Compound; Symmetry; Case; Theory; Remark; Result; experiment
β-trisilicon tetranitride; -; P63 starting geometry; LDA; -; theoretical lowest direct bandgap 4.356 eV; Si3N4 (Fd-3m): band gap 5.05 eV
Cd2SnGeO6; R3, rhombohedral; keeping the Zn2SnGeO6 lattice; B3LYP; -; theoretical lowest direct bandgap 3.419 eV; -
TiO2; P3221; -; rigid-ion Morse (force field); -; volume 19.2 Å³/atom; TiO2 (P42/mnm): volume 10.41 Å³/atom (diffraction)
NiZnSn8; C222, orthorhombic; -; r²SCAN; -; volume 24.1 Å³/atom; -
SnSi2O6; C222, orthorhombic; +1.5% equibiaxial strain in (100); HSE06@PBE; -; theoretical bandgap 4.85 eV; -
LuYNi4Si4; C2/m; +1.5% biaxial strain in the (001) plane, other dimensions held; GGA-PBEsol; -; "average distance from each atom to its closest neighbor 2.428 angstrom; minimum first-shell distance around Si 2.267 angstrom; maximum distance from Si to its first-shell neighbors 2.418 angstrom"; -
KTi2CP; P4mm, tetragonal; -2.25% equibiaxial strain in (110); GGA-PBE; doubtful; average DOS within approximately ±0.2 eV of the Fermi level 0.328 states/eV per atom; -
Li2SrTa2O7; I4/mmm; -; SevenNet-0 (machine-learned potential); -; volume 12.2 Å³/atom; volume 11.83 Å³/atom (diffraction)
PbZnTiS4; R3m, rhombohedral; -; PBE+D3(BJ); -; volume 22.3 Å³/atom; -
SrPbZr2O6; Pmm2, orthorhombic; -; MACE-MPA-0 (machine-learned potential); -; wavenumber of the lowest-lying optical phonon at the Brillouin zone centre (negative if imaginary) 50.22 cm-1; -
MoW3Se8; -; two-dimensional (2D) nanosheet, ε_biax = +1% in plane; HSE06@PBE; -; theoretical bandgap 1.84 eV; -
Au2Ag3In5Bi2; Cm; -; revPBE; -; average DOS within approximately ±0.4 eV of the Fermi level 0.366 states/eV per atom; -
CoPtSi2; P2_1, monoclinic; -; GGA-PBE; -; ΔHf -0.43 eV/atom; -
ReNi2Zn; Pmmm, orthorhombic; -; GGA-PBE; without LO-TO splitting; highest optical phonon frequency at Γ 244 cm-1; -
Er12Mn2Sn3; I4/mmm, tetragonal; -; GGA-PBE; -; ΔHf -0.29 eV/atom; -
Ba4SrZr5O15; Cmmm, orthorhombic; -; GGA-PBE; -; electron effective mass 0.51 m₀; -
1T-SnSe2; P-3m1; -1.5% biaxial strain in the (0001) plane; MACE-MPA-0+D3(BJ) (machine-learned potential); without LO-TO splitting; highest optical phonon frequency at Γ 219 cm-1; -
chalcopyrite CuGaSe2; I-42d; -; PBEsol+D3(BJ); -; volume 21.5 Å³/atom; volume 21.76 Å³/atom (293 K, diffraction)
VTaC2; P4/mmm; -; PW91; -; wavenumber of the lowest-lying optical phonon at the Brillouin zone centre (negative if imaginary) 201.6 cm-1; -
Bi4Se3Te3; -; two-dimensional (2D) nanosheet; revTPSS; -; hole eff. mass (directional harmonic avg.) 0.650 m₀; -
TaGe; F-43m; -; r²SCAN; -; "average DOS within approximately ±0.2 eV of the Fermi level 0.700 states/eV per atom; average vF 4.257 10⁵ m/s"; -
HfNbO4; I-4m2, tetragonal; -; MACE-MPA-0 (machine-learned potential); -; "Hill-averaged shear modulus GH 41.24 GPa; Young's modulus E in the Hill approximation 112.6 GPa; stiffness matrix element C11 250.1 GPa; stiffness matrix element C12 134.3 GPa; stiffness matrix element C13 94.76 GPa; stiffness matrix element C33 155.6 GPa"; -
Hg4ZnTe5; I-4m2, tetragonal; -; PET-OMAD-S (machine-learned potential); without LO-TO splitting; highest optical phonon frequency at Γ 173 cm-1; -
PbGe3; P-4m2; -; LDA; -; volume 26.7 Å³/atom; -